Computed values

| compound | space group | system | method | remark | result | experiment |
|---|---|---|---|---|---|---|
| Sr2TiNbO6 | P4/mmm | - | r²SCAN | - | density of states within about 0.2 eV of the Fermi level 0.200 states/eV per atom | - |
| VOBr | - | sheet, +0.75% biaxial strain in its plane | HSE06 | doubtful: this k-mesh is coarse for a metal | ionization energy 6.96 eV | - |
| InS | - | ultrathin sheet | PBE0@PBE | - | calculated smallest direct gap 3.556 eV | - |
| FeCoNi2 | R3m | - | rSCAN | - | density of states within about 0.2 eV of the Fermi level 0.913 states/eV per atom; spin polarisation near the Fermi level -69.82 %; largest spin moment on one atom 3.057 μB | - |
| ordered LiCl0.5I0.5 | R-3m | - | LDA | - | density 3.634 g/cm³; mean distance to the nearest neighbour 2.667 Å; lattice constant a 3.867 Å; mean distance from the Li site to its 6 nearest neighbours 2.726 Å | - |
| YSc5GaN7 | Cm | (001) plane strained biaxially by +1.6% | GGA-PBEsol | - | lattice constant a 10.72 Å; lattice constant b 3.229 Å; lattice constant c 9.534 Å; density 4.878 g/cm³; mean distance to the nearest neighbour 2.200 Å; shortest distance from Ga to its first shell of neighbours 2.094 Å | - |
| ordered Hf0.75Ti0.25O2 | P-4m2 | - | r²SCAN | - | density 9.226 g/cm³; mean distance to the nearest neighbour 2.013 Å; lattice constant a 3.521 Å; lattice constant c 10.33 Å; mean distance from the Ti site to its 4 nearest neighbours 1.979 Å | - |
| RuSe2 | Pnnm | - | SevenNet-l3i5+D3(BJ) (machine-learned potential) | - | volume 18.1 Å³/atom | RuSe2 (Pa-3): volume 17.42 Å³/atom (diffraction) |
| TaMo2 | P-3m1 | - | EAM (force field) | - | elastic constant C44 99.26 GPa; Poisson's ratio (Hill average) 0.315; longitudinal speed of sound in a polycrystal 5.498 km/s; transverse speed of sound in a polycrystal 2.856 km/s; elastic Debye temperature 375.4 K | - |
| MnFeCo2Ni4 | Pmm2 | uniaxial strain ∥ [100]: -1% | MACE-MPA-0 (machine-learned potential) | - | energy relative to the unstrained cell 0.466 meV/atom; uniaxial stress, positive in tension -1.314 GPa | - |
| delta-Ni5Ga3 | - | - | WC | - | volume 11.6 Å³/atom | volume 11.92 Å³/atom (diffraction) |
| Li2SnPbI6 | P4/m | - | GGA-PBEsol | doubtful: it includes the strain energy of another functional's geometry | formation energy -0.79 eV/atom | - |
| Sc3BiO6 | R3 | - | revPBE | - | hole mass (harmonic mean over directions) 8.238 m_e | - |
| Sr2SbCl | P4/mmm | - | GGA-PBEsol | - | formation energy -1.55 eV/atom | - |
| LaPt5 | P6/mmm | (0001) plane strained biaxially by +3% | r²SCAN | - | density of states within about 0.2 eV of the Fermi level 0.652 states/eV per atom | - |
| PbHfH6 | R-3m | - | GGA-PBE | - | density 8.868 g/cm³; mean distance to the nearest neighbour 2.043 Å; lattice constant a 3.285 Å; lattice constant c 23.55 Å; mean distance from the Pb site to its 14 nearest neighbours 2.981 Å | - |